Relaxed structures from a DFT study of Re on Ca's site in CaF2 (Fm-3m)

They can include metastable forms and reference structures, such as a clean host or a free molecule. Learned potentials proposed many of the starting structures, and made any amorphous part.

A periodic cell (19 Ca, 40 F and 1 Re atoms, charge -4, net moment 3 μB), relaxed in HSE06:
60
Lattice="-2.7192 5.4383 8.1575 8.1575 5.4383 2.7192 -8.1575 5.4383 -2.7192" pbc="T T T"
F -5.874 7.744 -0.429
Ca -5.498 5.54 -0.169
Ca -2.761 2.672 0.013
Ca -0.068 5.472 0.021
Ca -2.746 8.18 -0.027
F -4.188 4.034 1.311
F -1.488 4.113 1.288
F -4.08 6.748 1.345
F -1.434 6.778 1.331
F 4.042 4.132 1.369
F 1.153 4.288 1.436
F 1.252 6.819 1.358
F 3.914 6.774 1.425
F -4.158 9.494 1.376
F -6.88 6.653 1.52
F -1.509 9.382 1.481
F 1.436 9.326 1.569
Ca 0.051 2.648 2.618
Ca -2.796 5.365 2.675
Ca 2.613 5.354 2.735
Ca -5.496 8.081 2.69
Ca -2.728 10.817 2.733
Ca -0.083 8.144 2.793
F -1.41 4.001 3.947
F -9.377 9.299 3.878
F -4.174 6.679 3.991
F -1.515 6.672 3.979
F 1.308 6.727 4.015
F 3.94 6.735 4.099
F -6.731 9.43 4.122
F -4.068 9.404 4.068
F -1.438 9.518 4.136
F 1.302 9.488 4.131
F -3.988 12.17 4.077
F 1.264 4.063 4.197
F -1.332 12.166 4.15
F 6.516 6.926 4.281
Ca 2.606 8.117 5.411
Ca -5.368 10.777 5.428
Ca -2.7 13.583 5.407
Ca -0.043 10.774 5.514
Ca -0.064 5.531 5.595
Ca -2.578 8.039 5.676
F -0.31 7.792 5.821
F -4.386 6.955 6.608
F 4.05 9.427 6.718
F 1.625 6.653 6.794
F -6.749 9.481 6.803
F -4.056 9.534 6.798
F -6.548 12.163 6.753
F -4.003 12.216 6.77
F -1.368 12.22 6.837
F 1.418 9.52 6.855
F -1.399 9.681 6.943
F 1.305 12.203 6.882
Re -2.086 6.015 8.109
Ca -0.038 8.078 8.167
Ca 2.709 10.85 8.176
Ca -0.062 13.631 8.192
F 3.96 9.387 9.377

A periodic cell (19 Ca, 40 F and 1 Re atoms, charge -5, net moment 2 μB), relaxed in HSE06:
60
Lattice="-2.7192 5.4383 8.1575 8.1575 5.4383 2.7192 -8.1575 5.4383 -2.7192" pbc="T T T"
F -4.032 4.059 -1.334
Ca -5.563 5.615 -0.228
F -5.661 7.977 -0.172
Ca -2.768 2.667 0.015
Ca -0.076 5.467 0.014
Ca -2.791 8.184 -0.022
F -1.493 4.14 1.241
F -4.171 3.985 1.344
F -1.431 6.786 1.341
F 1.242 6.787 1.35
F 1.161 4.257 1.404
F -4.055 6.7 1.361
F 3.899 6.797 1.421
F -4.126 9.512 1.402
F -6.911 6.672 1.516
F -1.514 9.377 1.479
F 1.421 9.285 1.565
Ca 0.116 2.586 2.569
Ca -5.504 8.09 2.641
Ca -2.794 5.334 2.677
Ca 2.614 5.3 2.735
Ca -2.736 10.818 2.743
Ca -0.089 8.136 2.818
F -9.369 9.279 3.825
F -1.451 3.918 3.882
F -1.505 6.62 4.005
F -4.171 6.69 3.982
F 1.334 6.729 3.976
F -4.107 9.429 4.043
F 3.925 6.713 4.095
F -6.733 9.415 4.14
F -1.474 9.497 4.119
F 1.329 9.54 4.089
F -4.009 12.183 4.072
F 1.228 4.114 4.239
F -1.357 12.106 4.181
F 6.474 6.957 4.316
Ca 2.565 8.126 5.397
Ca -5.383 10.768 5.426
Ca -2.704 13.567 5.39
Ca -0.042 10.73 5.51
Ca -0.081 5.589 5.655
F -0.168 7.935 5.656
Ca -2.525 7.988 5.738
F -4.389 6.94 6.613
F 4.034 9.435 6.734
F -6.565 12.183 6.736
F 1.619 6.652 6.791
F -4.052 9.521 6.769
F -4.021 12.196 6.769
F -1.376 12.206 6.844
F 1.428 9.539 6.859
F -1.405 9.662 6.94
F 1.303 12.202 6.869
Re -2.047 6.022 8.182
Ca -0.129 8.007 8.206
Ca 2.718 10.851 8.163
Ca -0.072 13.644 8.185
F 3.963 9.361 9.378
F 1.364 9.62 9.516

A periodic cell (19 Ca, 40 F and 1 Re atoms, charge -3, net moment 2 μB), relaxed in HSE06 with forces of up to 0.25 eV/Å left:
60
Lattice="-2.7192 5.4383 8.1575 8.1575 5.4383 2.7192 -8.1575 5.4383 -2.7192" pbc="T T T"
F -6.614 6.963 -1.212
Ca -2.666 2.701 -0.036
Ca -5.43 5.45 -0.044
Ca -2.712 8.268 0.145
Re -0.941 10.577 0.271
F -1.325 6.656 1.208
F -1.325 4.042 1.314
F -4.019 4.092 1.32
F -4.152 6.746 1.291
F 1.328 6.804 1.31
F -4.354 9.602 1.313
F 1.368 4.144 1.359
F -6.772 6.861 1.441
F 1.624 9.376 1.511
Ca -0.181 8.337 2.502
F -2.569 8.366 2.519
Ca -2.684 10.719 2.616
Ca 0.06 2.74 2.729
Ca -2.684 5.523 2.652
Ca 2.691 5.53 2.686
Ca -5.332 8.177 2.738
F -9.33 9.395 3.881
F -1.391 4.098 3.971
F -4.083 6.718 4.035
F -1.269 6.736 4.032
F -4.021 12.253 4.019
F 1.274 4.124 4.082
F 1.401 6.851 4.073
F 4.094 6.87 4.06
F -6.716 9.563 4.075
F 1.43 9.598 4.136
F -1.296 12.261 4.088
F 6.883 6.874 4.16
F -4.102 9.564 4.165
F -1.237 9.612 4.211
Ca -2.636 8.153 5.319
Ca 0.01 5.479 5.439
Ca 2.755 8.185 5.399
Ca -5.362 10.934 5.448
Ca -2.639 13.592 5.377
Ca 0.076 10.916 5.458
F -4.187 7.027 6.562
F -1.22 6.944 6.657
F -3.989 12.254 6.718
F 1.443 6.827 6.792
F -6.659 9.549 6.769
F 1.408 9.539 6.811
F 4.093 9.521 6.752
F -3.985 9.583 6.794
F -1.287 9.559 6.83
F -1.293 12.216 6.784
F -6.703 12.255 6.767
F 1.413 12.271 6.835
Ca -2.671 10.882 8.105
Ca 0 13.665 8.131
Ca 0.003 8.136 8.155
Ca 2.741 10.887 8.211
F 4.158 9.438 9.383
F 1.33 9.528 9.471
F 1.298 12.281 9.494

A periodic cell (19 Ca, 40 F and 1 Re atoms, charge +4, net moment 1 μB), relaxed in DD-RSH-CAM:
60
Lattice="-2.7192 5.4383 8.1575 8.1575 5.4383 2.7192 -8.1575 5.4383 -2.7192" pbc="T T T"
F -6.761 6.121 -1.633
F -4.287 4.069 -1.296
F -4.205 6.832 -1.287
Re 0 0.02 0.001
Ca -2.82 2.856 0.036
Ca 0.001 5.442 0.001
Ca -2.796 8.028 0.036
Ca -5.332 5.454 0.181
F -1.511 10.239 0.927
F -0.72 1.497 0.961
F 0.614 9.42 1.025
F -6.81 6.835 1.214
F 1.436 3.971 1.348
F 1.438 6.777 1.357
F -1.353 6.909 1.449
F -4.01 9.456 1.358
F -4.057 4.099 1.483
F -1.363 4.115 1.461
F -4.048 6.764 1.485
Ca 2.862 5.423 2.688
Ca -5.437 8.157 2.72
Ca 0.014 2.887 2.829
Ca -2.913 10.852 2.786
Ca -2.696 5.449 2.873
Ca 0.059 7.971 2.853
F -1.402 9.486 3.856
F 1.367 9.49 3.935
F -1.432 12.232 3.858
F 1.456 4.107 4.057
F 1.502 6.756 4.084
F 4.242 6.817 4.059
F -6.864 9.456 4.082
F -4.173 9.545 4.102
F -4.219 12.194 4.075
F -4.065 6.835 4.226
F -1.315 4.047 4.303
F -1.285 6.794 4.302
F -9.364 10.241 4.513
Ca -2.732 8.325 5.33
Ca -0.021 10.887 5.285
Ca -2.776 13.409 5.306
Ca 0.196 5.413 5.372
Ca 2.72 8.161 5.439
Ca -5.579 10.861 5.471
F 1.34 9.537 6.676
F -1.354 9.553 6.698
F 1.33 12.203 6.674
F -1.365 12.348 6.71
F 1.198 6.817 6.819
F -4.153 9.41 6.81
F -4.155 12.216 6.802
F 4.073 9.49 6.943
F -4.114 6.122 7.073
F -3.33 14.86 7.132
F -1.998 6.937 7.2
Ca 2.615 10.893 7.978
Ca 0.103 8.295 8.123
Ca 0.079 13.466 8.123
F 1.487 12.27 9.446
F 1.57 9.507 9.455

A periodic cell (19 Ca, 40 F and 1 Re atoms, charge +3, net moment 2 μB), relaxed in DD-RSH-CAM with forces of up to 0.20 eV/Å left:
60
Lattice="-2.7192 5.4383 8.1575 8.1575 5.4383 2.7192 -8.1575 5.4383 -2.7192" pbc="T T T"
F -7.022 6.582 -1.563
F -4.207 4.067 -1.325
F -4.205 6.812 -1.324
Ca -2.785 2.815 0.025
Ca 0.001 5.439 0.001
Ca -2.785 8.063 0.025
Ca -5.39 5.44 0.097
F -1.16 9.737 1.129
F 1.125 9.728 1.159
F -6.803 6.817 1.263
F -1.351 4.034 1.414
F 1.414 4.032 1.353
F -4.072 4.098 1.426
F -4.071 6.78 1.427
F -1.351 6.848 1.414
F 1.414 6.845 1.353
F -3.982 9.499 1.356
Ca 2.8 5.438 2.707
Ca -5.438 8.158 2.72
Ca 0.024 2.815 2.786
Ca -2.706 5.439 2.8
Ca 0.026 8.063 2.787
Ca -2.815 10.877 2.768
F 7.008 6.589 3.851
F -1.393 9.505 3.951
F 1.356 9.499 3.983
F -1.394 12.249 3.952
F 1.426 4.099 4.073
F 1.428 6.779 4.074
F 4.177 6.816 4.074
F -6.892 9.499 4.084
F -4.143 9.536 4.086
F -4.145 12.218 4.086
F -1.324 4.066 4.207
F -4.072 6.817 4.177
F -1.324 6.811 4.206
F -9.715 9.734 4.311
Ca 0.096 5.439 5.392
Ca 2.72 8.159 5.439
Ca -2.741 8.252 5.373
Ca -0.012 10.877 5.36
Ca -2.743 13.502 5.372
Ca -5.517 10.877 5.452
F -1.366 9.473 6.745
F 1.354 9.536 6.733
F 1.354 12.218 6.732
F -1.366 12.285 6.745
F 1.263 6.816 6.804
F -4.132 9.47 6.805
F -4.131 12.283 6.806
F 4.085 9.499 6.895
F -3.854 6.582 7.004
F -1.567 6.59 7.026
Ca 0.067 8.252 8.133
Ca 2.673 10.877 8.062
Ca 0.067 13.502 8.133
Re -2.715 5.441 8.156
F 1.489 9.505 9.483
F 1.487 12.25 9.483
F 4.314 9.729 9.721

A periodic cell (19 Ca, 40 F and 1 Re atoms, charge +2, net moment 1 μB), relaxed in DD-RSH-CAM:
60
Lattice="-2.7192 5.4383 8.1575 8.1575 5.4383 2.7192 -8.1575 5.4383 -2.7192" pbc="T T T"
F -6.982 6.637 -1.539
F -4.164 4.07 -1.335
F -4.164 6.809 -1.335
Re 0.001 0.001 0
Ca -2.751 2.763 0.017
Ca -5.416 5.439 0.045
Ca 0.001 5.439 0.001
Ca -2.751 8.115 0.017
F -1.179 9.68 1.174
F 1.175 9.68 1.18
F -6.796 6.81 1.284
F -1.352 4.043 1.398
F 1.399 4.043 1.353
F -4.07 4.09 1.399
F -4.07 6.788 1.399
F -1.352 6.835 1.398
F 1.399 6.835 1.353
F -4.002 9.507 1.361
Ca 2.774 5.439 2.718
Ca -5.437 8.158 2.72
Ca -2.762 10.877 2.741
Ca 0.017 2.763 2.752
Ca -2.717 5.439 2.774
Ca 0.017 8.115 2.752
F 6.978 6.637 3.894
F -1.383 9.508 3.994
F 1.362 9.506 4.003
F -1.383 12.247 3.994
F 1.399 4.09 4.072
F 1.399 6.789 4.072
F 4.155 6.81 4.08
F -6.872 9.506 4.078
F -4.116 9.528 4.087
F -4.116 12.227 4.087
F -1.334 4.069 4.165
F -4.079 6.81 4.156
F -1.334 6.809 4.165
F -9.695 9.68 4.265
Ca 0.045 5.439 5.418
Ca -2.734 8.201 5.407
Ca 2.72 8.159 5.439
Ca -5.491 10.877 5.441
Ca 0 10.877 5.385
Ca -2.734 13.553 5.406
F 1.285 6.81 6.798
F -4.116 9.481 6.805
F -1.365 9.482 6.761
F 1.353 9.528 6.76
F 1.353 12.227 6.76
F -4.116 12.274 6.806
F -1.365 12.274 6.761
F 4.079 9.506 6.875
F -3.893 6.637 6.979
F -1.538 6.637 6.984
Ca 0.034 8.201 8.142
Ca 2.699 10.877 8.114
Ca 0.034 13.554 8.142
F 1.446 9.508 9.494
F 1.446 12.247 9.494
F 4.265 9.679 9.698

A periodic cell (19 Ca, 40 F and 1 Re atoms, charge +1), relaxed in DD-RSH-CAM:
60
Lattice="-2.7192 5.4383 8.1575 8.1575 5.4383 2.7192 -8.1575 5.4383 -2.7192" pbc="T T T"
F -6.919 6.679 -1.497
F -4.127 4.07 -1.361
F -4.127 6.806 -1.361
Ca -2.72 2.723 -0.003
Ca -5.433 5.438 -0.007
Ca -2.72 8.153 -0.003
F -1.235 9.636 1.226
F 1.239 9.635 1.222
F 1.383 4.052 1.34
F -6.794 6.802 1.296
F 1.383 6.824 1.34
F -4.071 4.081 1.367
F -1.353 4.052 1.37
F -4.071 6.795 1.367
F -1.353 6.824 1.369
F -4.027 9.512 1.35
Ca 0.01 2.723 2.708
Ca -2.721 5.438 2.734
Ca 2.747 5.438 2.708
Ca -5.438 8.157 2.706
Ca 0.01 8.153 2.707
Ca -2.725 10.876 2.71
F 6.923 6.679 3.945
F -1.371 9.509 4.017
F 1.364 9.512 4.015
F -1.371 12.244 4.017
F -1.347 4.07 4.114
F 1.38 4.081 4.059
F -4.083 6.803 4.116
F -1.347 6.806 4.114
F 1.38 6.795 4.059
F 4.13 6.803 4.069
F -6.848 9.511 4.062
F -4.098 9.519 4.073
F -4.098 12.234 4.073
F -9.641 9.634 4.186
Ca 0.006 5.438 5.421
Ca -2.728 8.16 5.424
Ca 2.719 8.157 5.425
Ca -5.467 10.876 5.423
Ca 0.003 10.876 5.397
Ca -2.728 13.592 5.424
F 1.309 6.803 6.781
F -4.101 9.491 6.79
F -1.365 9.491 6.762
F 1.353 9.519 6.765
F 4.075 9.511 6.835
F 1.353 12.234 6.765
F -4.101 12.262 6.791
F -1.365 12.262 6.762
F -3.958 6.679 6.909
F -1.483 6.68 6.905
Re -2.718 5.438 8.142
Ca 0.002 8.161 8.135
Ca -2.719 10.876 8.145
Ca 2.716 10.876 8.138
Ca 0.002 13.592 8.135
F 1.408 9.509 9.492
F 1.408 12.244 9.492
F 4.199 9.635 9.629

A periodic cell (19 Ca, 40 F and 1 Re atoms, net moment 3 μB), relaxed in DD-RSH-CAM:
60
Lattice="-2.7192 5.4383 8.1575 8.1575 5.4383 2.7192 -8.1575 5.4383 -2.7192" pbc="T T T"
F -4.071 4.113 -1.356
F -4.071 6.764 -1.356
F -6.694 6.945 -1.211
Ca -2.823 2.836 -0.003
Ca -5.528 5.439 -0.016
Ca -2.823 8.041 -0.003
F -1.39 4.069 1.336
F -1.39 6.809 1.336
F -4.117 4.096 1.379
F 1.364 4.129 1.354
F 1.364 6.748 1.354
F -6.828 6.807 1.43
F -4.117 6.782 1.379
F -4.051 9.486 1.39
F -1.285 9.484 1.374
F 1.464 9.371 1.508
Ca 0.077 2.775 2.741
Ca -2.729 5.439 2.727
Ca 2.762 5.439 2.707
Re 7.09 5.439 2.718
Ca 0.077 8.103 2.741
Ca -5.461 8.155 2.748
Ca -2.808 10.877 2.797
F -9.39 9.383 3.916
F -1.358 4.088 4.01
F -1.358 6.79 4.01
F -1.369 9.524 4.029
F -1.369 12.23 4.029
F 1.402 4.093 4.087
F -4.105 6.795 4.111
F 1.402 6.784 4.087
F 4.107 6.83 4.109
F 6.872 6.832 4.093
F -6.746 9.521 4.097
F -4.068 9.518 4.092
F 1.33 9.509 4.149
F -4.068 12.236 4.092
Ca -2.645 8.175 5.403
Ca -5.444 10.877 5.449
Ca -0.03 10.877 5.435
Ca -2.645 13.579 5.403
Ca -0.009 5.439 5.47
Ca 2.697 8.161 5.467
F -1.232 6.933 6.635
F -4.007 6.824 6.774
F 1.411 6.795 6.816
F -4.093 9.495 6.793
F 1.32 9.517 6.804
F 4.053 9.521 6.83
F -1.389 9.556 6.783
F -1.389 12.198 6.782
F 1.32 12.237 6.805
F -4.093 12.259 6.793
Ca -0.056 8.11 8.149
Ca 2.603 10.877 8.068
Ca -0.056 13.644 8.149
Ca -2.725 10.877 8.151
F 1.38 9.484 9.5
F 4.15 9.491 9.494
F 1.38 12.27 9.5

A periodic cell (19 Ca, 40 F and 1 Re atoms, charge -1, net moment 2 μB), relaxed in DD-RSH-CAM with forces of up to 0.11 eV/Å left:
60
Lattice="-2.7192 5.4383 8.1575 8.1575 5.4383 2.7192 -8.1575 5.4383 -2.7192" pbc="T T T"
F -6.647 6.961 -1.181
Ca -2.79 2.789 -0.008
Ca -5.491 5.439 -0.015
Ca -0.012 5.439 -0.004
Ca -2.79 8.089 -0.008
F -1.391 4.111 1.33
F -1.392 6.767 1.33
F -4.11 4.093 1.374
F 1.34 4.131 1.359
F 1.34 6.747 1.359
F -6.816 6.8 1.443
F -4.11 6.785 1.374
F -1.367 9.349 1.396
F -4.119 9.474 1.398
F 1.511 9.355 1.539
Ca 0.057 2.754 2.724
Ca -2.729 5.439 2.709
Ca 2.77 5.438 2.711
Re 6.983 5.439 2.727
Ca -5.452 8.149 2.748
Ca 0.057 8.124 2.724
Ca -2.757 10.877 2.71
F -9.35 9.36 3.892
F -1.365 4.086 4.001
F -1.365 6.791 4.001
F 1.371 4.09 4.087
F -4.092 6.789 4.1
F 1.371 6.788 4.087
F 4.038 6.842 4.116
F 6.791 6.967 4.115
F -6.727 9.524 4.093
F -4.041 9.517 4.074
F -1.347 9.532 4.052
F -4.041 12.237 4.074
F -1.347 12.222 4.052
F 1.342 9.515 4.162
Ca -2.655 8.173 5.419
Ca -5.407 10.877 5.438
Ca -2.655 13.581 5.419
Ca -0.011 5.438 5.46
Ca 2.706 8.166 5.468
Ca -0.008 10.877 5.455
F -1.192 6.956 6.611
F 1.43 6.792 6.812
F -4.085 6.944 6.757
F -4.066 9.534 6.78
F 1.347 9.52 6.822
F 4.065 9.527 6.819
F -6.757 9.551 6.789
F -1.37 9.558 6.796
F -6.757 12.203 6.789
F -4.066 12.22 6.781
F -1.37 12.196 6.796
F 1.347 12.234 6.823
Ca -0.045 8.113 8.157
Ca 2.647 10.877 8.154
Ca -0.045 13.641 8.157
F 4.072 9.372 9.476
F 1.313 9.472 9.488
F 1.313 12.283 9.488

A periodic cell (19 Ca, 40 F and 1 Re atoms, charge -2, net moment 3 μB), relaxed in DD-RSH-CAM:
60
Lattice="-2.7192 5.4383 8.1575 8.1575 5.4383 2.7192 -8.1575 5.4383 -2.7192" pbc="T T T"
F -6.59 6.979 -1.157
Ca -2.712 2.745 -0.07
Ca -2.658 8.196 -0.058
Ca -5.399 5.492 0.024
Ca 0.005 5.479 0.024
F -0.159 8.641 0.189
Re -0.626 10.492 0.657
F -4.065 4.098 1.296
F -1.372 4.082 1.336
F -4.077 6.831 1.339
F 1.315 4.121 1.388
F 3.97 4.108 1.407
F 1.352 6.712 1.4
F -1.418 6.792 1.397
F 4.004 6.829 1.376
F -4.135 9.512 1.437
F -6.8 6.825 1.458
F 1.773 9.285 1.71
Ca 0.048 2.743 2.736
Ca -2.702 5.452 2.693
Ca 2.738 5.453 2.744
Ca -5.431 8.169 2.748
Ca 0.065 8.192 2.692
Ca -2.733 10.852 2.777
F -9.276 9.409 3.855
F -1.347 4.103 4
F -4.061 6.808 4.01
F -1.325 6.796 4.04
F 6.914 6.896 3.982
F 1.361 4.105 4.091
F 1.412 6.83 4.097
F 4.138 6.825 4.115
F -4.042 9.519 4.114
F -6.699 9.556 4.076
F -4.034 12.264 4.09
F -1.358 12.254 4.061
F -1.38 9.491 4.17
F 1.362 9.551 4.22
Ca -5.381 10.897 5.439
Ca 0.021 5.484 5.452
Ca -2.683 8.121 5.486
Ca 2.755 8.196 5.452
Ca -0.01 10.878 5.456
Ca -2.686 13.641 5.497
F -4.249 6.954 6.608
F 4.109 9.562 6.649
F -1.19 6.942 6.685
F -6.64 9.565 6.746
F 1.451 6.821 6.8
F -3.991 9.543 6.811
F 1.368 9.538 6.846
F -4.041 12.157 6.788
F -1.338 12.201 6.792
F -6.708 12.254 6.78
F 1.349 12.268 6.827
F -1.33 9.566 6.857
Ca 2.687 10.921 8.149
Ca -0.002 8.155 8.182
Ca -0.066 13.639 8.159
F 3.768 9.29 9.115

A periodic cell (19 Ca, 40 F and 1 Re atoms, charge -3, net moment 4 μB), relaxed in DD-RSH-CAM:
60
Lattice="-2.7192 5.4383 8.1575 8.1575 5.4383 2.7192 -8.1575 5.4383 -2.7192" pbc="T T T"
F -6.628 6.953 -1.224
Ca -2.693 2.744 -0.056
Ca -5.441 5.457 -0.026
Ca -2.722 8.264 0.084
Re -0.494 10.503 0.475
F -1.287 6.751 1.196
F -4.042 4.114 1.252
F -1.352 4.173 1.302
F 1.342 6.743 1.308
F -4.136 6.779 1.276
F -4.297 9.627 1.296
F 1.32 4.107 1.378
F 3.959 4.156 1.354
F -6.772 6.878 1.432
F 1.758 9.212 1.655
F -2.51 8.42 2.483
Ca -2.678 5.556 2.625
Ca 0.014 2.74 2.722
Ca 2.666 5.523 2.685
Ca -5.323 8.205 2.711
Ca -0.114 8.237 2.688
Ca -2.647 10.731 2.661
F -9.337 9.392 3.884
F -1.374 4.094 3.982
F -4.081 6.781 4.037
F 4.03 6.853 4.021
F -4.015 12.267 3.994
F 1.294 4.14 4.077
F -1.304 6.721 4.056
F 1.342 6.876 4.066
F -6.713 9.555 4.051
F -4.087 9.585 4.141
F -1.312 12.238 4.114
F 6.678 7.075 4.191
F 1.421 9.609 4.188
F -1.255 9.563 4.292
Ca 0.009 5.466 5.447
Ca -2.674 8.138 5.374
Ca 2.774 8.199 5.392
Ca -5.358 10.942 5.424
Ca -2.682 13.604 5.379
Ca 0.063 10.923 5.466
F -4.182 6.935 6.629
F 4.133 9.585 6.599
F -1.19 6.963 6.659
F -6.636 9.592 6.716
F -3.948 12.139 6.705
F 1.454 6.821 6.779
F -3.973 9.515 6.776
F 1.412 9.534 6.826
F -1.282 12.231 6.792
F -6.699 12.287 6.768
F 1.417 12.275 6.811
F -1.272 9.575 6.872
Ca -2.674 10.878 8.112
Ca 0.02 13.633 8.126
Ca 0.018 8.166 8.165
Ca 2.737 10.886 8.169
F 3.768 9.175 9.085
F 1.32 12.288 9.483

A periodic cell (19 Ca, 40 F and 1 Re atoms, charge -5, net moment 2 μB), relaxed in DD-RSH-CAM with forces of up to 0.11 eV/Å left:
60
Lattice="-2.7192 5.4383 8.1575 8.1575 5.4383 2.7192 -8.1575 5.4383 -2.7192" pbc="T T T"
Ca -5.549 5.582 -0.17
F -5.704 7.915 -0.23
Ca -2.781 2.7 0.015
Ca -0.073 5.463 0.008
Ca -2.802 8.174 -0.025
F -1.533 4.194 1.202
F -4.195 4 1.341
F -4.056 6.711 1.338
F -1.437 6.809 1.29
F 1.137 4.244 1.432
F 4.052 4.182 1.355
F 1.225 6.755 1.355
F -4.14 9.505 1.383
F 3.876 6.797 1.465
F -1.538 9.378 1.492
F -6.877 6.689 1.585
F 1.562 9.191 1.651
Ca 0.094 2.59 2.641
Ca 2.597 5.328 2.737
Ca -2.793 5.353 2.662
Ca -5.484 8.101 2.662
Ca -2.727 10.833 2.75
Ca -0.073 8.148 2.79
F -9.229 9.166 3.749
F -1.462 3.935 3.856
F -4.184 6.675 3.936
F -1.482 6.676 3.909
F 1.31 6.747 3.986
F -4.064 9.436 4.033
F 3.892 6.701 4.114
F -1.44 9.511 4.13
F -3.988 12.184 4.084
F 1.247 4.108 4.231
F -6.664 9.381 4.159
F 1.301 9.523 4.157
F -1.345 12.119 4.213
F 6.385 7.066 4.394
Ca 2.578 8.116 5.403
Ca -5.366 10.784 5.421
Ca -2.696 13.576 5.397
Ca -0.04 10.751 5.532
Ca -0.088 5.569 5.6
F -0.235 7.861 5.743
Ca -2.554 8.02 5.67
F -4.491 7.05 6.524
F 1.637 6.61 6.742
F 4.032 9.437 6.726
F -4.012 9.562 6.741
F -6.57 12.206 6.706
F -6.701 9.519 6.817
F -4.014 12.206 6.758
F 1.421 9.503 6.879
F -1.377 12.177 6.868
F 1.31 12.167 6.91
F -1.381 9.654 6.958
Re -2.15 5.96 8.167
Ca -0.105 8.064 8.215
Ca 2.73 10.842 8.155
Ca -0.027 13.61 8.188
F 3.926 9.345 9.37

A periodic cell (19 Ca, 40 F and 1 Re atoms, charge -3, net moment 2 μB), relaxed in DD-RSH-CAM:
60
Lattice="-2.7192 5.4383 8.1575 8.1575 5.4383 2.7192 -8.1575 5.4383 -2.7192" pbc="T T T"
F -6.586 6.982 -1.187
Ca -2.671 2.708 -0.036
Ca -5.425 5.447 -0.029
Ca -2.733 8.243 0.145
Re -0.953 10.617 0.233
F -1.335 6.661 1.208
F -4.021 4.093 1.314
F -1.328 4.056 1.308
F -4.151 6.749 1.295
F 1.322 6.78 1.313
F 4.01 6.842 1.336
F -4.352 9.6 1.32
F 1.361 4.141 1.358
F -6.776 6.865 1.449
F 1.667 9.315 1.576
Ca -0.174 8.301 2.524
F -2.564 8.376 2.515
Ca -2.687 5.517 2.649
Ca -2.698 10.724 2.637
Ca 0.052 2.739 2.727
Ca 2.692 5.522 2.685
Ca -5.336 8.173 2.738
F -9.299 9.373 3.856
F -1.396 4.095 3.963
F -4.081 6.722 4.025
F -1.277 6.732 4.025
F -4.02 12.25 4.021
F 1.273 4.125 4.075
F 1.401 6.846 4.082
F 4.079 6.871 4.06
F -6.704 9.563 4.073
F -1.294 12.261 4.098
F 6.859 6.897 4.165
F -4.097 9.566 4.157
F -1.236 9.606 4.209
F 1.437 9.611 4.169
Ca -2.643 8.16 5.312
Ca 0.018 5.476 5.427
Ca 2.759 8.188 5.403
Ca -5.358 10.93 5.448
Ca -2.641 13.594 5.38
Ca 0.069 10.918 5.463
F -4.209 7.045 6.54
F -1.186 6.974 6.623
F 4.091 9.522 6.738
F -3.983 12.248 6.713
F 1.451 6.826 6.796
F 1.406 9.539 6.82
F -6.652 9.552 6.762
F -3.983 9.586 6.788
F -1.286 9.569 6.832
F -1.295 12.215 6.791
F -6.696 12.251 6.768
F 1.413 12.27 6.835
Ca -2.676 10.882 8.107
Ca 0.002 13.652 8.134
Ca 0.01 8.15 8.157
Ca 2.735 10.888 8.199
F 4.139 9.44 9.357
F 1.323 9.528 9.476

A periodic cell (20 Ca and 40 F atoms), relaxed in DD-RSH-CAM:
60
Lattice="-2.7192 5.4383 8.1575 8.1575 5.4383 2.7192 -8.1575 5.4383 -2.7192" pbc="T T T"
F -6.748 6.845 -1.358
Ca -2.67 2.757 -0.001
Ca -5.389 5.479 -0.002
Ca -2.67 8.198 0.003
F -4.025 4.122 1.359
F -1.309 4.118 1.36
F 1.411 4.124 1.357
F -6.746 6.837 1.362
F -4.031 6.838 1.359
F -1.308 6.839 1.36
F 1.41 6.843 1.361
F -4.028 9.561 1.36
F -1.312 9.558 1.363
F 1.409 9.558 1.364
Ca 0.052 2.763 2.725
Ca -2.668 5.483 2.719
Ca 2.768 5.48 2.72
Ca -5.385 8.2 2.72
Ca 0.051 8.198 2.724
Ca -2.671 10.919 2.722
F -1.312 4.12 4.078
F 1.41 4.119 4.079
F -4.03 6.838 4.079
F -1.31 6.838 4.081
F 1.41 6.834 4.08
F 4.13 6.84 4.081
F 6.849 6.84 4.083
F -9.466 9.563 4.079
F -6.745 9.558 4.077
F -4.029 9.563 4.08
F -1.308 9.559 4.078
F 1.411 9.557 4.078
F -4.029 12.283 4.079
F -1.308 12.277 4.077
Ca 0.05 5.48 5.443
Ca -2.672 8.203 5.433
Ca 2.767 8.201 5.436
Ca -5.389 10.922 5.437
Ca 0.052 10.917 5.439
Ca -2.665 13.638 5.437
F -4.026 6.838 6.798
F -1.315 6.847 6.801
F 1.41 6.842 6.799
F -6.746 9.559 6.798
F -4.03 9.56 6.8
F -1.309 9.562 6.796
F 1.41 9.559 6.8
F 4.129 9.561 6.798
F -6.745 12.277 6.801
F -4.026 12.28 6.8
F -1.308 12.281 6.798
F 1.409 12.278 6.799
Ca -2.665 5.48 8.161
Ca 0.057 8.201 8.158
Ca -2.667 10.919 8.159
Ca 2.768 10.921 8.16
Ca 0.051 13.641 8.158
F 1.412 9.559 9.521
F 4.129 9.556 9.516
F 1.406 12.276 9.518
